Calculated properties

W3NbSe2Te6 (Pm) by PBE+D3(BJ) -> volume 23.7 Å³ per atom
TaHfSi2 (Pmm2, #25), lattice fixed to that of TiTaSi2 by r2SCAN -> density of states within about 0.2 eV of the Fermi level 0.440 states/eV per atom, mean Fermi velocity 6.533 10⁵ m/s
Cu2Co2PtIr (P3m1, #156), under uniaxial strain of +1.5% in the [0001] direction by SevenNet-l3i5 (machine-learned potential) -> volume 12.9 Å³ per atom
ordered In0.5Ga0.5Se0.5Te0.5 (P-6m2, #187) by PET-OMat-S+D3(BJ) (machine-learned potential) -> shear modulus (Hill average) 15.59 GPa, Young's modulus (Hill average) 39.39 GPa, elastic constant C11 66.33 GPa, elastic constant C12 20.77 GPa, elastic constant C13 11.38 GPa, elastic constant C33 40.54 GPa
ordered InGa0.5Al0.5Se3 (P-6m2, #187) by PET-OMAD-S (machine-learned potential) -> volume 24.3 Å³ per atom
rock-salt RbH by HSE06@PBE -> calculated smallest direct gap 3.820 eV; vs experimental value: optical gap 4.91 eV (at an unstated temperature, by optical transmission)
WSi2 (P6/mmm, #191) by PBE -> formation energy 0.34 eV per atom; vs experimental value: WSi2 (I4/mmm): formation enthalpy -22.2 kcal/mol (298 K, listed as formation energy)
In2Si2O7 (C2/m, #12), +1.5% isotropic strain within the (100) plane by PET-OMAD-S (machine-learned potential) -> volume 12.2 Å³ per atom; vs experimental value: unstrained In2Si2O7 (C2/m): volume 11.89 Å³/atom (300 K, diffraction)
Cd3HgSe4 (P-43m) by PET-OMAD-S (machine-learned potential) -> bulk modulus 51 GPa
Ta2Nb4O15 (Cm) by r2SCAN -> calculated band gap 3.13 eV
Ni7PtGe2Si6 (Pm, #6), -1.2% isotropic strain within the (010) plane by PBEsol -> density of states within about 0.4 eV of the Fermi level 0.279 states/eV per atom, energy relative to the unstrained cell 2.023 meV/atom, mean in-plane stress, positive in tension -1.729 GPa
ordered In0.25Sc0.25Al0.5N (P-42m, #111) by PBE -> lowest optical phonon at the zone centre (negative if imaginary) 166.6 cm⁻¹, mean electronic relative permittivity 6.014, long-wavelength refractive index (mean over directions) 2.452, birefringence (extraordinary less ordinary index) 0.063
ordered PtSi0.25Ge0.75 (Pm, #6), +1% isotropic strain within the (100) plane by PBEsol -> volume 16.0 Å³ per atom
V4HCl (P-1, #2) by PBE -> density of states within about 0.2 eV of the Fermi level 0.725 states/eV per atom
AlWN2 (P3m1, #156), -1.5% isotropic strain within the (0001) plane by PBE -> strain normal to the (0001) plane 0.821 %
GeSiN2O (P21, #4), +1.5% isotropic strain within the (010) plane by LDA -> calculated band gap 3.54 eV
2H-GaSb, under uniaxial strain of +2.4% in the [11-20] direction by r2SCAN -> lowest optical phonon at the zone centre (negative if imaginary) 39.67 cm⁻¹
Pb2Al2MnRe (P-4m2, #115) by PET-OMat-S (machine-learned potential) -> volume 19.9 Å³ per atom
MoTaS4 (P-6m2) by LDA -> lowest optical phonon at the zone centre (negative if imaginary) 34.21 cm⁻¹
NaI (I41/amd, #141) by PBE+D3(BJ) -> energy relative to the rocksalt structure 150.7 meV/atom
Mg4Hg2Se3Te3 (P3m1, #156) by PET-MAD-S 1.6 (machine-learned potential) -> volume 30.7 Å³ per atom
ZnRhY2 (P4/mmm, #123) by WC -> lowest optical phonon at the zone centre (negative if imaginary) 94.44 cm⁻¹
ordered Cd0.5Zn0.5Te (P-4m2, #115), -3% isotropic strain within the (001) plane by SevenNet-0 (machine-learned potential) -> energy relative to the unstrained cell 6.546 meV/atom, mean in-plane stress, positive in tension -1.123 GPa
CsTe2O6 (R-3m, #166) by r2SCAN+D3(BJ) -> calculated smallest direct gap 0.599 eV; vs experimental value: band gap 1.36 eV (powder, diffuse reflectance)